Computed values

- Mg₃BN₃ (P4/mmm, No. 123), Pmmm initial structure: PET-OMat-S (machine-learned potential) mean κ_lat (T = 300 K) 13.81 W/(m·K), phonon thermal conductivity κ_ph in the plane normal to c at 300 K 15.76 W/(m·K), c-axis lattice thermal conductivity at 300 K 9.918 W/(m·K), mean κ_lat of the monoisotopic crystal at T = 300 K 14.21 W/(m·K)
- CaZn3Se4 (P-43m): PET-MAD-S 1.6 (machine-learned potential) mean κ_lat (T = 300 K) 4.686 W/(m·K), mean κ_lat of the monoisotopic crystal at T = 300 K 4.812 W/(m·K)
- rock-salt CaSe (Fm-3m, No. 225): PET-OMAD-S (machine-learned potential) mean κ_lat (T = 300 K) 14.70 W/(m·K), mean κ_lat of the monoisotopic crystal at T = 300 K 15.84 W/(m·K)
- V₂YLaO₈ (I-4m2, No. 119): r2SCAN mean κ_lat (T = 300 K) 6.071 W/(m·K), phonon thermal conductivity κ_ph in the plane normal to c at 300 K 5.527 W/(m·K), c-axis lattice thermal conductivity at 300 K 7.158 W/(m·K), mean κ_lat of the monoisotopic crystal at T = 300 K 6.076 W/(m·K)
- monoclinic ZrO₂: PET-OMat-S (machine-learned potential) mean κ_lat (T = 300 K) 8.339 W/(m·K), mean κ_lat of the monoisotopic crystal at T = 300 K 8.411 W/(m·K); vs experiment: thermal conductivity = 7.1 W/(m K) (monoclinic, ceramic, 298 K, undoped)
- TiHfGe₂O₈ (Cmm2, No. 35): PET-MAD-S 1.6 (machine-learned potential) mean κ_lat (T = 300 K) 9.058 W/(m·K), mean κ_lat of the monoisotopic crystal at T = 300 K 9.136 W/(m·K)
- 3R-WS₂: PET-OMat-S+D3(BJ) (machine-learned potential) mean κ_lat (T = 300 K) 126.6 W/(m·K), phonon thermal conductivity κ_ph in the plane normal to c at 300 K 188.6 W/(m·K), c-axis lattice thermal conductivity at 300 K 2.616 W/(m·K), mean κ_lat of the monoisotopic crystal at T = 300 K 173.1 W/(m·K); vs experiment: WS2 (P63/mmc): thermal conductivity = 53 W/(m K) (bilayer), thermal conductivity = 124 W/(m K) (in the basal plane, 295 K), thermal conductivity = 2.9 W/(m K) (along c, 295 K, frequency-domain thermoreflectance)
- MgAl2O4 (R3m): PET-OMAD-S (machine-learned potential) mean κ_lat (T = 300 K) 24.15 W/(m·K), phonon thermal conductivity κ_ph in the plane normal to c at 300 K 22.52 W/(m·K), c-axis lattice thermal conductivity at 300 K 27.41 W/(m·K), mean κ_lat of the monoisotopic crystal at T = 300 K 24.37 W/(m·K); vs experiment: MgAl2O4 (spinel, Fd-3m): thermal conductivity = 0.15 W/(cm K) (single crystal, 298 K), thermal conductivity = 15.1 W/(m K) (ceramic)
- quartz (SiO₂) (P3₂21, No. 154), at a pressure of 12 GPa: PET-OMat-S (machine-learned potential) mean κ_lat (T = 300 K) 14.91 W/(m·K), phonon thermal conductivity κ_ph in the plane normal to c at 300 K 10.52 W/(m·K), c-axis lattice thermal conductivity at 300 K 23.70 W/(m·K), mean κ_lat of the monoisotopic crystal at T = 300 K 14.97 W/(m·K); vs experiment: SiO2 (low quartz, P3121) at ambient pressure: thermal conductivity = 10 W/(m K) (single crystal, along c, 298 K); SiO2 (quartz, P3121) at ambient pressure: thermal conductivity = 7.6 W/(m K) (293 K), thermal conductivity = 7.24 W/(m K) (single crystal, in the basal plane, 273 K)
- B6P (R-3m): PET-MAD-S 1.6 (machine-learned potential) mean κ_lat (T = 300 K) 136.7 W/(m·K), phonon thermal conductivity κ_ph in the plane normal to c at 300 K 141.3 W/(m·K), c-axis lattice thermal conductivity at 300 K 127.4 W/(m·K), mean κ_lat of the monoisotopic crystal at T = 300 K 149.9 W/(m·K); vs experiment: thermal conductivity = 38 W/(m K) (boron carbide type, polycrystal, 300 K), thermal conductivity = 0.38 W/(cm K) (rhombohedral), thermal conductivity = 0.38 W/(cm K) (polycrystal, 298 K, impure oligocrystalline sample)
- Ga₅InPAs₅ (P3m1, No. 156): PET-MAD-S 1.6 (machine-learned potential) mean κ_lat (T = 300 K) 18.50 W/(m·K), phonon thermal conductivity κ_ph in the plane normal to c at 300 K 20.93 W/(m·K), c-axis lattice thermal conductivity at 300 K 13.66 W/(m·K), mean κ_lat of the monoisotopic crystal at T = 300 K 18.79 W/(m·K)
- ZnLiRbO₂ (I-4m2, No. 119): r2SCAN mean κ_lat (T = 300 K) 3.992 W/(m·K), phonon thermal conductivity κ_ph in the plane normal to c at 300 K 5.274 W/(m·K), c-axis lattice thermal conductivity at 300 K 1.427 W/(m·K), mean κ_lat of the monoisotopic crystal at T = 300 K 4.048 W/(m·K)
- chalcopyrite ZnSiN₂, at a pressure of 1.5 GPa: r2SCAN mean κ_lat (T = 300 K) 57.04 W/(m·K), phonon thermal conductivity κ_ph in the plane normal to c at 300 K 55.70 W/(m·K), c-axis lattice thermal conductivity at 300 K 59.72 W/(m·K), mean κ_lat of the monoisotopic crystal at T = 300 K 60.08 W/(m·K)
- AlOCl (Pmmn, No. 59): PET-OMat-S+D3(BJ) (machine-learned potential) mean κ_lat (T = 300 K) 17.09 W/(m·K), mean κ_lat of the monoisotopic crystal at T = 300 K 17.58 W/(m·K)
- SnTi₃O₈ (C222, No. 21): r2SCAN mean κ_lat (T = 300 K) 8.069 W/(m·K), mean κ_lat of the monoisotopic crystal at T = 300 K 8.111 W/(m·K)
- ZnMgO₂ (Pmmn, No. 59), +1% equibiaxial strain in (100): PET-MAD-S 1.6 (machine-learned potential) mean κ_lat (T = 300 K) 10.25 W/(m·K), mean κ_lat of the monoisotopic crystal at T = 300 K 10.40 W/(m·K)
- chalcopyrite ZnSnP2 (I-42d), -1.5% uniaxial strain along [110]: PET-OMat-S (machine-learned potential) mean κ_lat (T = 300 K) 34.84 W/(m·K), phonon thermal conductivity κ_ph in the plane normal to c at 300 K 34.03 W/(m·K), c-axis lattice thermal conductivity at 300 K 36.46 W/(m·K), mean κ_lat of the monoisotopic crystal at T = 300 K 39.80 W/(m·K); vs experiment: unstrained ZnSnP2 (I-42d): thermal conductivity = 4.2 W/(m K) (polycrystal, 300 K, flash thermal diffusivity)
- Pb₃SSeTe (P3m1, No. 156): PBEsol (remark: doubtful) mean κ_lat (T = 300 K) 1.072 W/(m·K), mean κ_lat of the monoisotopic crystal at T = 300 K 1.073 W/(m·K)
- BaO (F-43m): PBEsol mean κ_lat (T = 300 K) 16.37 W/(m·K), mean κ_lat of the monoisotopic crystal at T = 300 K 16.52 W/(m·K); vs experiment: BaO (Fm-3m): thermal conductivity = 3 W/(m K) (300 K, experimental value quoted from Landolt-Börnstein)
- zinc-blende MgSe (F-43m): PBEsol mean κ_lat (T = 300 K) 18.30 W/(m·K), mean κ_lat of the monoisotopic crystal at T = 300 K 19.56 W/(m·K)
- Sr₂SCl₂ (P-3m1, No. 164): rev-vdW-DF2 (remark: doubtful: two programs disagree under rev-vdW-DF2) mean κ_lat (T = 300 K) 1.822 W/(m·K), phonon thermal conductivity κ_ph in the plane normal to c at 300 K 2.040 W/(m·K), c-axis lattice thermal conductivity at 300 K 1.385 W/(m·K), mean κ_lat of the monoisotopic crystal at T = 300 K 1.829 W/(m·K)
- B1 ZnO, [001] axis strained uniaxially by -0.75%: PET-OMat-S+D3(BJ) (machine-learned potential) mean κ_lat (T = 300 K) 8.188 W/(m·K), phonon thermal conductivity κ_ph in the plane normal to c at 300 K 8.137 W/(m·K), c-axis lattice thermal conductivity at 300 K 8.288 W/(m·K), mean κ_lat of the monoisotopic crystal at T = 300 K 8.278 W/(m·K); vs experiment: unstrained ZnO (P63mc): thermal conductivity = 60 W/(m K) (300 K), thermal conductivity = 54 W/(m K) (single crystal, along c, 300 K); unstrained ZnO (wurtzite, P63mc): thermal conductivity = 60 W/(m K) (in the basal plane)
- CdSiP₂ chalcopyrite: PET-OMat-S (machine-learned potential) mean κ_lat (T = 300 K) 11.78 W/(m·K), phonon thermal conductivity κ_ph in the plane normal to c at 300 K 12.10 W/(m·K), c-axis lattice thermal conductivity at 300 K 11.14 W/(m·K), mean κ_lat of the monoisotopic crystal at T = 300 K 12.12 W/(m·K); vs experiment: thermal conductivity = 13.6 W/(m K) (295 K), thermal conductivity = 13.6 W/(m K) (chalcopyrite, single crystal)
- AuSbO₄ (C2/c, No. 15): PBEsol (remark: doubtful) mean κ_lat (T = 300 K) 14.48 W/(m·K), mean κ_lat of the monoisotopic crystal at T = 300 K 14.52 W/(m·K)
- CsSrAs (P4/nmm): r2SCAN (remark: doubtful: two programs disagree under PBEsol) mean κ_lat (T = 300 K) 1.148 W/(m·K), phonon thermal conductivity κ_ph in the plane normal to c at 300 K 1.411 W/(m·K), c-axis lattice thermal conductivity at 300 K 0.623 W/(m·K), mean κ_lat of the monoisotopic crystal at T = 300 K 1.150 W/(m·K)
- Al₂InP₃ (I-4m2, No. 119), at a pressure of 2 GPa: PET-OMAD-S (machine-learned potential) mean κ_lat (T = 300 K) 26.52 W/(m·K), phonon thermal conductivity κ_ph in the plane normal to c at 300 K 30.95 W/(m·K), mean κ_lat of the monoisotopic crystal at T = 300 K 26.57 W/(m·K)
- GaAlSb₂ (R3m, No. 160), 2/2 SL: r2SCAN mean κ_lat (T = 300 K) 35.75 W/(m·K), phonon thermal conductivity κ_ph in the plane normal to c at 300 K 38.88 W/(m·K), c-axis lattice thermal conductivity at 300 K 29.49 W/(m·K), mean κ_lat of the monoisotopic crystal at T = 300 K 36.50 W/(m·K)
- HfZn₂O₄ (Imma, No. 74): r2SCAN (remark: doubtful: two programs disagree under PBEsol) mean κ_lat (T = 300 K) 6.017 W/(m·K), mean κ_lat of the monoisotopic crystal at T = 300 K 6.060 W/(m·K)
- HfSiC2 (P63mc), at 2.5 GPa: PET-MAD-S 1.6 (machine-learned potential) mean κ_lat (T = 300 K) 41.17 W/(m·K), phonon thermal conductivity κ_ph in the plane normal to c at 300 K 48.12 W/(m·K), c-axis lattice thermal conductivity at 300 K 27.28 W/(m·K), mean κ_lat of the monoisotopic crystal at T = 300 K 42.50 W/(m·K)
- ZnMg₄O₅ (I4/mmm, No. 139): r2SCAN mean κ_lat (T = 300 K) 22.05 W/(m·K), phonon thermal conductivity κ_ph in the plane normal to c at 300 K 24.96 W/(m·K), mean κ_lat of the monoisotopic crystal at T = 300 K 23.11 W/(m·K)
- ZnTe (F-43m, No. 216): PET-OMAD-S+D3(BJ) (machine-learned potential) mean κ_lat (T = 300 K) 20.84 W/(m·K), mean κ_lat of the monoisotopic crystal at T = 300 K 22.00 W/(m·K); vs experiment: thermal conductivity = 0.18 W/(cm K), or 18 W/(m K) (300 K, lattice part)
- TiZrSi₂O₈ (I-4m2, No. 119): PBEsol mean κ_lat (T = 300 K) 9.919 W/(m·K), phonon thermal conductivity κ_ph in the plane normal to c at 300 K 9.665 W/(m·K), c-axis lattice thermal conductivity at 300 K 10.43 W/(m·K), mean κ_lat of the monoisotopic crystal at T = 300 K 9.993 W/(m·K)